Formula	Space group	System	expt.	Theory	Remark	Result
Rb7Hf2Re3O12(BO3)4	No. 143	-	-	r2SCAN	-	heat of formation -2.42 eV per atom
Cd4ZnTe5	No. 160	-	-	r²SCAN+rVV10	-	cell volume per atom 33.3 Å3/atom
Rb2TlInSe4	No. 121	temperature: 600, bands: hse06, doping: 19	-	Boltzmann transport at a constant relaxation time (r²SCAN's bands fitted to HSE06's, with spin-orbit coupling)	-	p-type Seebeck coefficient S (10¹⁹ cm⁻³, 600 K, CRTA) 442 μV K⁻¹; m*_cond (10¹⁹ holes/cm³, 600 K) 1.36 m_e; p-type complexity factor N_v*K* at 600 K and p = 10¹⁹ cm⁻³ 1.2; peak thermoelectric power factor (PF) for holes at 600 K with a constant relaxation time of 10 fs 21.3 μW/(cm K²); doping-optimized p-type power factor along the most favorable axis at 600 K for a 10 fs scattering time 26.4 μW/(cm K²); peak σS² along the most favourable axis relative to σS² along the least favourable axis at equal p-type doping (600 K) 1.4
NaSbSeS	No. 9	-	-	G0W0 with the Wannier-Mott model (from r²SCAN)	with the binding by the Wannier-Mott model	theoretical optical bandgap at the G0W0/BSE level 2.05 eV; lowest direct exciton energy (G0W0+BSE) 2.11 eV
Be5Se4S	P3m1	-	-	HSE06	-	theoretical electronic band gap 2.99 eV
calcite-type AlBO3	-	-	-	PBE0	-	net magnetization 0.00 Bohr magnetons per atom
AlB2(0001)	No. 191	-	-	r2SCAN	-	surface energy per unit area 1.04 J/m2
BeHgSi2As4	No. 82	-	-	HSEsol	-	static k value 12.9
ZnIr2Te4	No. 227	-	-	r²SCAN+rVV10	-	bulk modulus K 86 GPa
Pt2Au4Ge	No. 139	-	-	r2SCAN	-	cell volume per atom 16.6 Å3/atom
Si2ON2	No. 44	-	-	r2SCAN	-	theoretical electronic band gap 5.38 eV
V2CAs MAX phase	-	-	band gap 0 eV (MAX phase, a metal, no gap)	r2SCAN	-	theoretical electronic band gap 0.00 eV
rhombohedral LaAlO3	R-3c	temperature: 300	thermal conductivity 11.5 W/(m K) (295 K, dc heated bar)	Boltzmann equation in r²SCAN	-	r²SCAN-calculated mean κ_ph at 300 K 10.0 W/m-K; lowest directional κ_L at 300 K (r2SCAN, phonon BTE) 9.41 W/m-K; lattice thermal conductivity anisotropy ratio κ_max/κ_min at 300 K (BTE, r2SCAN) 1.19; average phonon linewidth-to-frequency ratio at 300 K from the Boltzmann transport equation with r2SCAN 2.07 %; off-diagonal share of the lattice thermal conductivity at 300 K from r2SCAN Boltzmann transport 7.46 %
AgUS3	No. 161	-	-	r2SCAN	-	net magnetization 0.00 Bohr magnetons per atom
TiWSi4	P4/mmm	-	-	r2SCAN	-	heat of formation -0.34 eV per atom
MgCu2Ga	No. 194	-	-	r2SCAN	-	theoretical density 6.26 g/cm3; energy above the lowest-energy combination of other phases 29 meV atom⁻¹; atomization energy per atom 3.27 eV per atom; density of states at the Fermi level 0.24 per eV per atom
MgSi8C8	P-6m2	-	-	PBEsol	-	G-modulus 167 GPa; elastic modulus (E) 392 GPa
CaCeNb2O8	No. 5	-	-	r2SCAN	-	cell volume per atom 12.6 Å3/atom
KICl2	No. 62	-	-	r²SCAN+rVV10	-	theoretical density 3.25 g/cm3; energy above the lowest-energy combination of other phases 9 meV atom⁻¹; atomization energy per atom 2.55 eV per atom
MgO2	No. 187	-	-	TASK	-	theoretical TASK band gap indirectness (E_dir − E_g) 1.05 eV
Ti2O2N	No. 59	-	-	r²SCAN, from the optical spectrum	-	free-carrier plasma energy 3.22 eV
W3RuP4	No. 6	-	-	r2SCAN	-	cell volume per atom 14.3 Å3/atom
Bi4WO8Te(100)	No. 30	-	-	r2SCAN	-	surface energy per unit area 0.42 J/m2
Bi2HfO4S	No. 14	-	-	r²SCAN+rVV10, averaged at 300 K	-	average hole effective mass 1.18 m_e